PtSi4Ti3 (#6) by MACE-MPA-0 (machine-learned potential) (remark: without LO-TO splitting) -> highest optical phonon frequency at Γ 357 cm⁻¹
CoNiSi2 (#26), external pressure of 3 GPa by DFT-PBE -> distance from nickel to the furthest atom in its first coordination sphere 2.724 Å, volume strain ε_V -1.642 %
yttrium monoaluminate (YAlO3) (#156) by DFT-r2SCAN -> enthalpy of formation -3.32 eV atom⁻¹; vs experimental value: YAlO3 (perovskite, Pnma): formation enthalpy -3.7589 eV/atom (298 K)
AlAs3Ga2 (#119) by DFT-PBEsol -> crystal density 4.750 g/cm^3, mean nearest-neighbour (NN) spacing 2.455 Å, lattice parameter along the a axis 4.013 Å, length of lattice vector c 16.99 Å, average nearest-neighbor distance at the 4-coordinate As site 2.455 Å
Co2Cu3Al5 (P4/mmm) by SevenNet-l3i5 (machine-learned potential) -> lowest optical phonon frequency at Γ (imaginary shown as negative) 57.13 cm⁻¹
Al2LiRh (#225) by PET-OMAD-S (machine-learned potential) -> mean atomic volume 13.3 Å^3/atom; vs experimental value: volume 13.35 Å³/atom (diffraction)
BaZrNi10 (P6/mmm) by PET-OMat-S (machine-learned potential) -> enthalpy of formation -0.05 eV atom⁻¹
aluminium hydride (AlH3) (#167), biaxially strained by -0.75% in the (10-10) plane by DFT-PBEsol -> energy relative to the unstrained structure 0.470 meV/atom, average in-plane stress (tensile positive) -0.933 GPa
MnTe2Zn (#187) by MACE-MPA-0 (machine-learned potential) -> lowest optical phonon frequency at Γ (imaginary shown as negative) -96.23 cm⁻¹
InS (R3m) by DFT (LDA) -> enthalpy of formation -0.60 eV atom⁻¹; vs experimental value: InS (Pnnm): formation enthalpy -138.1 kJ/mol, or -0.7157 eV/atom (298.15 K)
ordered SnS0.5Se0.5 (#123), +1.6% uniaxial deformation along [100] by DFT-PBEsol -> calculated VBM–CBM gap 0.00 eV
LuBiSc2O6 (P4/mmm), on the lattice of LuBiAl2O6 by DFT (LDA) -> electron effective mass m* 0.71 m_e
MoSSe (#187) by PBE+D3(BJ) (remark: doubtful) -> length of lattice vector c 12.40 Å
Ga6La (#221) by WC (remark: without LO-TO splitting) -> highest optical phonon frequency at Γ 399 cm⁻¹
molybdenum(IV) sulfide (MoS2), freestanding sheet by DFT-PBE -> enthalpy of formation -0.90 eV atom⁻¹
Ge3PbS2Se2 (#44) by GLLB-SC -> electron effective mass m* 0.34 m_e